Calculated properties

Formula & Space group & Case & measured & Method & Remark & Theoretical electronic band gap [eV] \\
\hline
KPb$_2$PF$_2$ & P$\bar{6}$m2 & at 2 GPa & - & DFT-PBE & - & 0.4 \\
wurtzite GaSb & P6$_3$mc & - & GaSb (P63mc): band gap 0.84 eV (nanostructure, monochromated valence EELS onset) & B3LYP & - & 0.9 \\
CaBaZr$_2$O$_6$ & P4mm & - & - & PBE0@PBE & - & 5.6 \\
GeTe & - & two-dimensional crystal & - & DFT-PBE & - & 0.9 \\
Ge₃SSeTe & P3m1 & - & - & hybrid DFT (HSE06) & - & 0.6 \\
MgZnO2 & R3m & - & Mg0.5Zn0.5O (alloy): band gap 4.5 eV (film, metastable solid solution) & HSE06@PBE & - & 3.5 \\
SrSc$_2$HfO$_6$ & P4/mmm & - & - & GW (G₀W₀@PBE) & - & 2.6 \\
Ti$_3$MoS$_8$ & P$\bar{6}$m2 & on the lattice of W3MoS8 & - & vdW-DF-cx & - & 0.0 \\
Co$_2$PCl & P3m1 & - & - & DFT-PBE & doubtful: so small a gap may close between the k-points & 0.1 \\
LaPd$_2$Sb$_2$ & P4/nmm & +1% biaxial strain in the (100) plane & unstrained LaPd2Sb2 (P4/nmm): band gap 0 eV (a metal, no gap) & DFT (r2SCAN) & - & 0.0 \\
4H-Ge & P6$_3$/mmc & - & - & SCAN & doubtful: so small a gap may close between the k-points & 0.1 \\
LiCs₂SbCl₆ & P4/mmm, #123 & ordering with P4/mmm symmetry, 33% of pairs unlike & - & HSE06@PBE & - & 1.0 \\
Ga$_2$ScInO$_6$ & R3 & -3% biaxial strain in the (0001) plane & - & DFT (LDA) & - & 3.0 \\
GaAl$_2$P$_3$ & P3m1 & on the lattice of InAl2P3 & - & hybrid DFT (HSE06) & - & 2.4 \\
TaRuRhCo & Pmmm & -3% uniaxial strain along [010] & - & DFT-PBEsol & - & 0.0 \\
InAl$_4$Sb$_5$ & R3m & at 1 GPa & - & r2SCAN+rVV10 & - & 1.1 \\
AlBP$_2$ & Pm & - & - & PBE0@PBE & - & 2.0 \\
Si$_7$C & P$\bar{4}$3m & +3.6% shear strain between [110] and [001] & - & GFN1-xTB (tight binding) & - & 0.0 \\
Al₄GaInN₆ & Cm, #8 & (100) plane strained biaxially by -1.6% & - & vdW-DF-cx & - & 2.6 \\
orthorhombic lanthanum chromite & - & spin-paired calculation & LaCrO3 (Pnma): band gap 3.21 eV (powder) & DFT-PBE & - & 0.0 \\
Cs₂NaSbCl₆ double perovskite & Fm3̄m, #225 & - & - & B3LYP & - & 4.4 \\
MgCdZnS$_3$ & P3m1 & - & - & DFT-PBEsol & - & 0.7 \\
In$_3$PAs$_2$ & I$\bar{4}$m2 & - & In3PAs2 (alloy, F-43m): band gap 0.7 eV (0 K, transmission edge and photoluminescence) & hybrid DFT (HSE06) & - & 0.5 \\
In$_5$GaAlN$_7$ & R3m & +2.4% biaxial strain in the (0001) plane & - & HSE06+D3(BJ)-ATM & - & 0.8 \\